DFT results

In the lab, AlAs (F-43m) shows a smallest direct gap of 3.01 eV (300 K). Within HSE06@PBE, zincblende AlAs in F-43m is found to have a calculated minimum vertical band gap of 2.770 eV. Within r2SCAN, Ge6 Si5 Sn1 in Pm (-0.8% uniaxial strain along [100]) is found to have a calculated minimum vertical band gap of 0.539 eV. TeO3 in R-3c (at 10 GPa) was studied in GW (G0W0 from PBE), where its calculated minimum vertical band gap equals 3.062 eV. Experimentally, SbRb3 (Fm-3m) has a band gap of 1.0 eV (β). cubic SbRb3 was studied in HSE06@PBE, where its calculated minimum vertical band gap equals 1.227 eV. Within PBE0@PBE, ordered Ge0.5Si0.5C in R3m is found to have a calculated minimum vertical band gap of 4.315 eV. Within mBJ, Al2 N1 P1 in R3m (+1% uniaxial strain along [1-100], other dimensions held) is found to have a calculated minimum vertical band gap of 0.370 eV. ZrSnSi2O8 in Immm (-3% biaxial strain in the (001) plane) was studied in PBEsol, where its calculated minimum vertical band gap equals 3.067 eV. When C (Fd-3m) is measured, the smallest direct gap is 7.3 eV (diamond). Within PBE, diamond (C) is found to have a calculated minimum vertical band gap of 5.574 eV. Within PBE+D3(BJ), ordered In0.5Ga0.5Te in P-6m2 is found to have a calculated minimum vertical band gap of 0.208 eV. As measured, unstrained MgSiO3 (enstatite, Pbca) has a band gap of 8.8 eV (300 K, normal-incidence specular reflectance). MgSiO3 in Pbcn (-4.5% biaxial strain in the (010) plane, other dimensions held) was studied in LDA, where its calculated minimum vertical band gap equals 5.173 eV. Cd1 Ge4 O10 Zn1 in Amm2 (-1.6% biaxial strain in the (001) plane) was studied in PBEsol, where its calculated minimum vertical band gap equals 1.389 eV. Experimentally, GaN (2H, P63mc) at ambient pressure has a band gap of 3.39 eV (direct). Within PBE, wurtzite GaN in P63mc (at 4 GPa) is found to have a calculated minimum vertical band gap of 2.089 eV. When unstrained GaSe (P63/mmc) is measured, the smallest direct gap is 1.97 eV (powder, diffuse reflectance). beta-GaSe (+1.2% biaxial strain in the (0001) plane) was studied in HSE06, where its calculated minimum vertical band gap equals 1.412 eV. 1T-HfS2 was studied in rev-vdW-DF2, where its calculated minimum vertical band gap equals 1.783 eV. GeSi3 in P-4m2 (+3% biaxial strain in the (100) plane) was studied in B3LYP, where its calculated minimum vertical band gap equals 1.765 eV. Cd1 Ge2 O7 Sn1 in C2 (+1% uniaxial strain along [100]) was studied in r2SCAN, where its calculated minimum vertical band gap equals 2.712 eV.